DFT results

We ran r²SCAN on Bi2Ge2O7 in Fd-3m (+2.4% uniaxial strain along [001], other dimensions held) and found that its average electron effective mass is 0.55 mₑ.

We ran GFN1-xTB (tight binding) on GeN8Si5 in No. 216 and found that its cell volume per atom is 9 Å³/atom.

We ran SevenNet-0 (machine-learned potential) on LaPtGe2 in Cmcm and found that its lowest optical-branch frequency at the BZ center (negative for an imaginary mode) is 30.78 1/cm.

We ran GGA-PBEsol on HgS4Te2Zn5 in No. 146 and found that its unit-cell parameter a is 6.941 Å, its c-axis length is 19.79 Å, its ρ_calc is 5.495 g/cc and its mean nearest-neighbour distance is 2.388 Å.

When NbSe in P4/nmm is calculated with LDA (VWN), the N(E) within ~0.2 eV of E_F is 0.978 states/eV per atom.

When Al2In2P3Sb in No. 8 is calculated with GAM, the cell volume per atom is 25 Å³/atom.

We ran GGA-PBEsol on Al4O12Ti2Zr in No. 148 (uniaxial [11-20] strain of +1.5%) and found that its cell volume per atom is 10 Å³/atom.

We ran HSE on Cu3O12Si4Sr in No. 204 and found that its largest atomic spin magnetic moment is 0.739 μB.

When ZrTe3 (zirconium tritelluride) in No. 123 is calculated with GGA-PBEsol (remark: without LO-TO splitting), the highest phonon wavenumber at q = 0 (without LO–TO splitting) is 176 1/cm. Experiment gives ZrTe3 (monoclinic ZrTe3, P21/m) a highest zone-centre phonon of 215 cm⁻¹ (300 K, confocal Raman).

We ran AM05 on SrAu3Ni2 in P6/mmm and found that its cell volume per atom is 18 Å³/atom.

We ran DFT-LDA on rock-salt yttrium nitride in No. 225 (uniaxial [001] strain of +0.75%) and found that its energy difference ΔE with respect to the unstrained lattice is 0.809 meV per atom and its uniaxial normal stress (compression negative) is 2.451 GPa.

We ran r²SCAN on CuHgScTe3 in No. 8 and found that its formation energy per atom is -0.6 eV atom⁻¹.